Computed values

[r2SCAN+U] Mg2VO3 (space group P-3m1), (10-12) surface, on: cation: adsorption energy ΔE_ads of H bound to a surface metal or metalloid ion = 0.04 eV, energy of adsorption of OH at a metal or metalloid ion site = -1.13 eV, adsorption energy of H less that of OH on a metal or metalloid ion = 1.17 eV
[r2SCAN+U] ZnMoO2 (space group R-3m): maximum atomic magnetic moment μ_max = 1.71 Bohr magnetons, magnetic polarization J = 0.00 T, absolute DOS spin polarization at E_F = 0.00 %, E(lowest non-FM order) − E(FM) = -88 meV per magnetic atom
[r2SCAN] CaLaFeTiO6 (space group Pc): modulus of elasticity in shear = 91 GPa, E-modulus = 235 GPa
[r2SCAN] A-site-ordered perovskite YCu3Mn4O12 (space group Im-3): atomic volume = 9.5 Å³/atom [lab value: volume = 9.63 Å³/atom (diffraction)]
[r2SCAN+rVV10] alpha-arsenic telluride: calculated band gap = 0.53 eV [lab value: band gap = 1.0 eV (298 K)]
[r2SCAN] Mg6HfO8 (space group Fm-3m): magnetic moment = 0.00 μB/atom
[r2SCAN+rVV10] Na3LiTeO5 (space group P-1): ΔH_f = -1.80 eV atom⁻¹
[r2SCAN+rVV10] La5Ge3N (space group P63/mcm): ΔH_f = -1.09 eV atom⁻¹
[r2SCAN] Sc3GaO6 (space group R-3): clamped-ion permittivity ε_∞ computed with the r2SCAN functional = 4.18
[r2SCAN] TaFeB (space group Pnma): K_0 = 271 GPa
[HSE06, of the electrons alone, at long wavelengths] weberite-type Y3TaO7 (space group C2221): optical birefringence = 0.034, refractive index = 1.986
[r2SCAN] U2Co3Al (space group P63/mmc): modulus of elasticity in shear = 58 GPa, E-modulus = 154 GPa
[r2SCAN] Gd2CF2 (space group P-3m1): atomic volume = 15.4 Å³/atom
[G0W0@r2SCAN, before the exciton] silicon disulfide (SiS2) (space group P21/c): calculated G₀W₀ quasiparticle gap (excitonic effects neglected) = 4.87 eV
[r2SCAN+rVV10] EuCu (space group Pnma): magnetic moment = 3.68 μB/atom
[HSE06] Li2CeN2 (space group P-3m1): calculated direct band gap = 2.84 eV, calculated band gap with SOC = 2.74 eV, calculated density = 5.13 g cm⁻³, energy relative to the most stable decomposition products = -153 meV/atom
[r2SCAN] LiTi2Ir3 (space group P4/mmm) (remark: the magnetic order is undecided): maximum atomic magnetic moment μ_max = 0.11 Bohr magnetons, magnetic polarization J = 0.01 T, absolute DOS spin polarization at E_F = 13 %, E(lowest non-FM order) − E(FM) = 1 meV per magnetic atom
[r2SCAN+rVV10] CaZn2Se3 (space group Cc): magnetic moment = 0.00 μB/atom
[r2SCAN] manganese diphosphide (MnP2) (space group Pnnm): magnetic moment = 0.00 μB/atom
[r2SCAN] Sc2Zn3Ga3 (space group Pmmm), interstitial Si (remark: with one Zn atom pushed out of its site, with the framework broken): binding energy of a single interstitial Si atom = 0.12 eV
[r2SCAN] (001)-oriented RbBi4Se7 surface (space group C2/m): surface energy per unit area = 0.28 J m-2
[r2SCAN] TiVC (space group I-42d), Cl_i: binding energy of a single interstitial Cl atom = -1.38 eV, excess volume of the cell with one added Cl atom over the pristine cell = 9.9 Å3, Cl-induced change in net cell magnetic moment (one atom added) = 0.00 Bohr magnetons
[r2SCAN] dizirconium silicide (Zr2Si) (space group I4/mcm), Br_i: binding energy of a single interstitial Br atom = -3.38 eV, excess volume of the cell with one added Br atom over the pristine cell = 26.5 Å3, Br-induced change in net cell magnetic moment (one atom added) = 0.00 Bohr magnetons
[r2SCAN] Cd15RhO8Te8 (space group C2): maximum atomic magnetic moment μ_max = 1.54 Bohr magnetons, magnetic polarization J = 0.00 T, E(lowest non-FM order) − E(FM) = -24 meV per magnetic atom
[r2SCAN] Gd2W2O9 (space group P21/c): calculated density = 8.51 g cm⁻³, energy relative to the most stable decomposition products = -3 meV/atom, cohesive energy = 6.79 eV atom⁻¹
[a hydrogen-like model (on r2SCAN's band mass)] Ag3Ge5P6 (space group I-43m), Cl_i (remark: a hydrogen-like estimate): donor ionization energy = 0.01 eV, distance of the deepest charge transition level from the closer band edge = 0.01 eV
[r2SCAN] (013)-oriented Nb6Mo5Os surface (space group Immm): surface energy per unit area = 3.06 J m-2
[PBEsol] ScPtSi (space group Pnma): ΔH_f = -1.25 eV atom⁻¹
[the study of doping limits (r2SCAN, against HSE06's band edges)] Mg3ZnS4 (space group P-43m): CBM energy minus n-type Fermi-level pinning energy = 0.00 eV, p-type doping limit above the VBM = 0.39 eV
[r2SCAN+rVV10] BaPbO3 (space group Imma): magnetic moment = 0.00 μB/atom
[r2SCAN] TiPtSi (space group Pnma): K_0 = 204 GPa
[r2SCAN] Y2Si (space group Pnma): modulus of elasticity in shear = 41 GPa, E-modulus = 103 GPa